Calculated properties

PBEsol predicts that lithium bismuthate (R$\bar{3}$c, #167) (remark: without LO-TO splitting) has a highest zone-center phonon of 622 cm⁻¹.
MACE-MPA-0 (machine-learned potential) predicts that GeSi3 (P-4m2) (-1.5% biaxial strain in the (100) plane) (remark: without LO-TO splitting) has a highest zone-center phonon of 419 cm⁻¹. Experimentally, Si0.75Ge0.25 (diamond-type random alloy, Fd-3m) has a highest zone-centre phonon of 502 cm⁻¹ (film, 300 K, Raman scattering).
r2SCAN gives ordered Cd$_{0.5}$Zn$_{0.5}$Se$_{0.5}$Te$_{0.25}$S$_{0.25}$ (P3m1, #156) (remark: without LO-TO splitting) a highest zone-center phonon of 307 cm⁻¹.
LDA gives tetragonal tin monoxide (+1.6% uniaxial strain along [001]) (remark: without LO-TO splitting) a highest zone-center phonon of 472 cm⁻¹.
MACE-MPA-0 (machine-learned potential) predicts that Ti2V3MoN6 (P3m1) (remark: without LO-TO splitting) has a highest zone-center phonon of 548 cm⁻¹.
r2SCAN gives a sheet of TiSnSe$_4$ (remark: without LO-TO splitting) a highest zone-center phonon of 276 cm⁻¹.
PBEsol gives CuHgO$_2$ (P3m1, #156) (remark: without LO-TO splitting) a highest zone-center phonon of 542 cm⁻¹.
PBE+D3(BJ) gives carbon (Fd$\bar{3}$m, #227) (+2% biaxial strain in the (001) plane, other dimensions held) (remark: without LO-TO splitting) a highest zone-center phonon of 1265 cm⁻¹. Experimentally, unstrained C (diamond, Fd-3m) has a highest zone-centre phonon of 1332 cm⁻¹ (single crystal, T2g, Raman).
PET-MAD-S 1.6+D3(BJ) (machine-learned potential) gives a sheet of BiInBr$_6$ (+1.2% biaxial strain in its plane) (remark: without LO-TO splitting) a highest zone-center phonon of 199 cm⁻¹.
PBEsol gives aluminum tantalate (I$\bar{4}$m2, #119) (remark: without LO-TO splitting) a highest zone-center phonon of 732 cm⁻¹.
r2SCAN predicts that Mg3P2 (Pn-3m) (remark: without LO-TO splitting) has a highest zone-center phonon of 394 cm⁻¹.
PET-OMAD-S (machine-learned potential) gives a sheet of SnSb2Te4 (-1.2% biaxial strain in its plane) (remark: without LO-TO splitting) a highest zone-center phonon of 167 cm⁻¹.
PET-OMAD-S+D3(BJ) (machine-learned potential) predicts that HgMg$_2$SeTe$_2$ (P3m1, #156) (+2.4% biaxial strain in the (0001) plane) (remark: without LO-TO splitting) has a highest zone-center phonon of 287 cm⁻¹.
PBE+D3 gives InGaS2 (P-6m2) (remark: without LO-TO splitting) a highest zone-center phonon of 349 cm⁻¹.
PET-MAD-S 1.6 (machine-learned potential) gives a sheet of WMoSe4 (-2% biaxial strain in its plane) (remark: without LO-TO splitting) a highest zone-center phonon of 342 cm⁻¹.
RPBE gives a sheet of SnSe (remark: without LO-TO splitting) a highest zone-center phonon of 153 cm⁻¹.
PBE+D3(BJ) gives ordered In$_{0.5}$Ga$_{0.5}$S$_{0.5}$Se$_{0.5}$ (P$\bar{6}$m2, #187) (remark: without LO-TO splitting) a highest zone-center phonon of 318 cm⁻¹.
SevenNet-l3i5 (machine-learned potential) predicts that LuInGa$_2$O$_6$ (P$\bar{3}$m1, #164) (on the lattice of ScInGa2O6) (remark: without LO-TO splitting) has a highest zone-center phonon of 658 cm⁻¹.
LDA gives rutile tin dioxide (P4$_2$/mnm, #136) (remark: without LO-TO splitting) a highest zone-center phonon of 745 cm⁻¹. As measured, it has a highest zone-centre phonon of 781 cm⁻¹ (Raman).
PBEsol predicts that ordered Cd$_{0.5}$Zn$_{0.5}$Se (P3m1, #156) (remark: without LO-TO splitting) has a highest zone-center phonon of 210 cm⁻¹.
SevenNet-l3i5 (machine-learned potential) gives Mg$_4$Zn$_3$O$_7$ (Cm, #8) (remark: without LO-TO splitting) a highest zone-center phonon of 542 cm⁻¹.
PET-OMat-S (machine-learned potential) gives NbW2RuO8 (Cmmm) (remark: doubtful: it relaxed to a cell whose proportions differ from the given one's by over 8%; without LO-TO splitting) a highest zone-center phonon of 696 cm⁻¹.
PET-OMAD-S (machine-learned potential) predicts that ordered ZnS$_{0.25}$Se$_{0.5}$Te$_{0.25}$ (C2/m, #12) (remark: without LO-TO splitting) has a highest zone-center phonon of 210 cm⁻¹.
PBE gives ordered Ta$_{0.25}$Nb$_{0.75}$N (Pmm2, #25) (remark: without LO-TO splitting) a highest zone-center phonon of 575 cm⁻¹.